First-principles data

1. ZrGeSiO₆ in No. 3, at 5 gigapascals: WC calculated Eg (direct) 4.949 eV
2. In₂YLaO₆ in No. 123: HSEsol calculated Eg (direct) 4.086 eV
3. Al₂PAs in No. 8, uniaxially strained by +1% along [100]: PBE0 calculated Eg (direct) 3.091 eV
4. BaSrHfTiO6 in F-43m, -0.75% biaxial strain in the (001) plane: WC calculated Eg (direct) 2.470 eV
5. Pb3SnTi2O9 in P4mm: LAK calculated Eg (direct) 2.658 eV
6. HfZrGe2O8 in Pmm2: DFT (LDA) calculated Eg (direct) 0.995 eV
7. Cd₂PbSSe₂ in No. 164, +3.6% isotropic strain within the (0001) plane: AM05 calculated Eg (direct) 0.674 eV
8. K2Li2TeSe3 in P3m1, at 0.5 GPa: HSE06@PBE calculated Eg (direct) 1.256 eV
9. NbLuO₄ in No. 115: DFT (r2SCAN) calculated Eg (direct) 2.361 eV
10. KLiSnN2 in P-4m2: HSE06@PBE calculated Eg (direct) 1.713 eV
11. PtSe2, sheet, -2% biaxial strain in its plane: RPBE calculated Eg (direct) 1.510 eV
12. PbCl₂ in No. 186: DFT (LDA) calculated Eg (direct) 2.798 eV [lab value: PbCl2 (orthorhombic, Pnma): band gap 4.86 eV (5 K, from n=1 and n=2 excitons, assumed hydrogenic, exciton series)]
13. cubic AgCs₂SbBr₆, -2% isotropic strain within the (001) plane: GLLB-SC calculated Eg (direct) 2.546 eV
14. ZnMgO₂ in No. 6: HSE06@PBE calculated Eg (direct) 4.002 eV [lab value: ZnMgO2 (alloy, P63mc): band gap 4.5 eV (film)]
15. Mg₃SeTe₂ in No. 156: HSE06@PBE calculated Eg (direct) 2.668 eV
16. LaSi₂NbO₈ in No. 119, +2.25% isotropic strain within the (001) plane: PBE0@PBE calculated Eg (direct) 4.985 eV
17. TiZrPb₂O₆ in No. 160: DFT (PBE) calculated Eg (direct) 2.767 eV
18. Pb4SnS5 in R-3m: DFT (r2SCAN) calculated Eg (direct) 0.275 eV
19. GaSc₂N₃ in No. 12: DFT (PBEsol) calculated Eg (direct) 0.677 eV
20. ZnCdS₂ in No. 156, +1.2% isotropic strain within the (10-10) plane: PBE0@PBE calculated Eg (direct) 2.796 eV
21. Zr₂LaKO₆ in No. 25, at 4 gigapascals: HSE06@PBE calculated Eg (direct) 5.399 eV
22. HgCl in I4/mmm, +1% biaxial strain in the (100) plane: HSE06@PBE calculated Eg (direct) 3.690 eV
23. 3C-SiC, uniaxial [110] strain of +3%, laterally clamped: GW (G0W0@PBE) calculated Eg (direct) 5.284 eV [lab value: unstrained SiC (cubic, F-43m): smallest direct gap 6.0 eV (300 K)]
24. B₂NAs in No. 115: SCAN (remark: doubtful: the gap is so narrow that the bands may be crossed or inverted) calculated Eg (direct) 0.079 eV
25. LuLaO₃ in No. 156: PBE0 calculated Eg (direct) 6.786 eV [lab value: LuLaO3 (Pnma): optical gap 5.6 eV (at an unstated temperature, on a single crystal)]
26. Ga₃P₂As in No. 156: DFT (PBE) calculated Eg (direct) 0.940 eV
27. Zn₄CdSSe₄ in No. 44: mBJ calculated Eg (direct) 2.559 eV
28. WMoO6 in Cmm2, -1% uniaxial strain along [100]: DFT (PBE) calculated Eg (direct) 1.060 eV
29. Zr₂SrBaO₆ in No. 160: HSE03 calculated Eg (direct) 4.696 eV
30. GeSiO₄ in No. 65, uniaxially strained by +2% along [100]: HSE06@PBE calculated Eg (direct) 4.531 eV
31. PtKCsF₆ in No. 216: B3LYP calculated Eg (direct) 5.114 eV
32. Li₂Na₂TeSe₃ in No. 156, at 1.5 gigapascals: DFT (r2SCAN) calculated Eg (direct) 0.336 eV